DFT results

crystal  space group  case  functional  remark  result  expt.
yttrium monobismuthide  Pm$\bar{3}$m  on the lattice of ScBi  SCAN  doubtful  ⟨v$_F$⟩ 3.609 10⁵ m/s  -
Hf2Sn  I4/mmm  +3% biaxial strain in the (001) plane, other dimensions held  r²SCAN+SOC  -  ⟨v$_F$⟩ 3.382 10⁵ m/s; strain energy per atom 31.70 meV per atom; mean in-plane stress (negative in compression) 7.321 GPa  -
InBi  P-6m2  +2% uniaxial strain along [0001], other dimensions held  rev-vdW-DF2  -  ⟨v$_F$⟩ 9.117 10⁵ m/s  -
ZrBaN$_2$  R$\bar{3}$m  -1.6% biaxial strain in the (10-10) plane  PBEsol  -  ⟨v$_F$⟩ 3.003 10⁵ m/s; strain energy per atom 9.355 meV per atom; mean in-plane stress (negative in compression) -5.806 GPa  -
TiTe3  P4/mmm  -  PBEsol  doubtful  ⟨v$_F$⟩ 4.394 10⁵ m/s  -
1T-SiTe2  P-3m1  -2.4% uniaxial strain along [1-100]  HSE06+D3(BJ)  -  ⟨v$_F$⟩ 5.855 10⁵ m/s; strain energy per atom 3.090 meV per atom; stress along the uniaxial loading direction (positive for tension) -1.414 GPa  -
CdPd  Pm$\bar{3}$m  on the lattice of PdIn  rSCAN  doubtful  ⟨v$_F$⟩ 8.215 10⁵ m/s  -
Al$_2$MnV  P4/mmm  -  r2SCAN  doubtful  ⟨v$_F$⟩ 3.813 10⁵ m/s; G$_{VRH}$ 87.02 GPa; aggregate Young's modulus Y (VRH) 212.3 GPa; elastic tensor component C$_{11}$ 303.9 GPa; elastic tensor component C$_{12}$ 11.86 GPa; elastic tensor component C$_{13}$ 74.49 GPa  -
L12 TiPt3  Pm-3m  -0.5% uniaxial strain along [001]  rMS-RPBEl  -  ⟨v$_F$⟩ 2.875 10⁵ m/s; strain energy per atom 0.257 meV per atom; stress along the uniaxial loading direction (positive for tension) -1.179 GPa  -
GaCuPdBa  R3m  -  HSE06  doubtful  ⟨v$_F$⟩ 6.062 10⁵ m/s  -
CdGa3  Cmmm  +2% uniaxial strain along [010], other dimensions held  r2SCAN  doubtful  ⟨v$_F$⟩ 12.22 10⁵ m/s; strain energy per atom 1.785 meV per atom  -
TaRu  Cmcm  on the lattice of TaCu  LDA  doubtful  ⟨v$_F$⟩ 3.518 10⁵ m/s  -
CuCoAgW  F$\bar{4}$3m  -  r2SCAN  -  ⟨v$_F$⟩ 3.245 10⁵ m/s; electron spin polarization in an energy window around E$_F$ -42.44 %  -
NiMoV$_2$  P4/mmm  at 1.5 GPa  HSE06  doubtful  ⟨v$_F$⟩ 2.844 10⁵ m/s  -
Sr2PtLi  R3m  on the lattice of Sr2PtZn  HSE06  doubtful  ⟨v$_F$⟩ 5.122 10⁵ m/s  -
TaMo  Fd-3m  on the lattice of WMo  OFR2  doubtful  ⟨v$_F$⟩ 7.333 10⁵ m/s  -
SnTi$_3$  Pm$\bar{3}$m  -2.4% biaxial strain in the (110) plane  MS-B86bl  doubtful  ⟨v$_F$⟩ 1.899 10⁵ m/s  -
SnLiSr  P$\bar{6}$m2  -  HSE03  doubtful  ⟨v$_F$⟩ 8.038 10⁵ m/s  -
CdNbPt2  P4/mmm  on the lattice of MgNbPt2  r2SCAN  doubtful  ⟨v$_F$⟩ 6.140 10⁵ m/s  -
In$_2$AgAu  P3m1  at 4 GPa  r2SCAN  doubtful  ⟨v$_F$⟩ 10.13 10⁵ m/s  -
CoNiMo$_2$  P4/mmm  on the lattice of Mo2RhCo  BLYP  doubtful  ⟨v$_F$⟩ 2.987 10⁵ m/s  -
AlZnBa$_2$  Imm2  -  HSE06  -  ⟨v$_F$⟩ 4.448 10⁵ m/s  -
MgNiN  P4/mmm  -  r2SCAN  -  ⟨v$_F$⟩ 3.382 10⁵ m/s; G$_{VRH}$ 77.61 GPa; aggregate Young's modulus Y (VRH) 197.2 GPa; elastic tensor component C$_{11}$ 202.8 GPa; elastic tensor component C$_{12}$ 61.30 GPa; elastic tensor component C$_{13}$ 77.82 GPa  -
Cd$_2$Mn  P4/mmm  on the lattice of MnAl2  r2SCAN  doubtful  ⟨v$_F$⟩ 5.785 10⁵ m/s; G$_{VRH}$ 65.69 GPa; aggregate Young's modulus Y (VRH) 179.1 GPa; elastic tensor component C$_{11}$ 349.9 GPa; elastic tensor component C$_{12}$ 90.37 GPa; elastic tensor component C$_{13}$ 177.9 GPa  -
HfNb2In  P4/mmm  -  r2SCAN  doubtful  ⟨v$_F$⟩ 2.771 10⁵ m/s  -
CoIrLu$_2$  P4/mmm  at 2.5 GPa  PBEsol  -  ⟨v$_F$⟩ 4.602 10⁵ m/s; electron spin polarization in an energy window around E$_F$ 28.81 %; highest spin magnetic moment among all atomic sites 0.503 μB  -
MgCu$_3$  Pm$\bar{3}$m  on the lattice of Cu3Ag  WC  doubtful  ⟨v$_F$⟩ 10.28 10⁵ m/s  -
ZrSrPI  R3m  -  SCAN  -  ⟨v$_F$⟩ 1.543 10⁵ m/s  -
CaIn2Sb  P4/mmm  -  WC  doubtful  ⟨v$_F$⟩ 7.477 10⁵ m/s  -
HgSbAs  P3m1  -  optB88-vdW  doubtful  ⟨v$_F$⟩ 8.456 10⁵ m/s  -
Ni$_2$PtFe  P4/mmm  -  v2-sregTM  doubtful  ⟨v$_F$⟩ 3.248 10⁵ m/s  -
Mn$_3$Ge  Pm$\bar{3}$m  spins up-up-down  PBEsol  -  ⟨v$_F$⟩ 2.453 10⁵ m/s; electron spin polarization in an energy window around E$_F$ -10.62 %; highest spin magnetic moment among all atomic sites 2.684 μB  Mn3Ge (P63/mmc): ordered moment = 2.2 μB (for Mn, give or take 0.1, at 10 K, by polarised neutron diffraction, on a single crystal)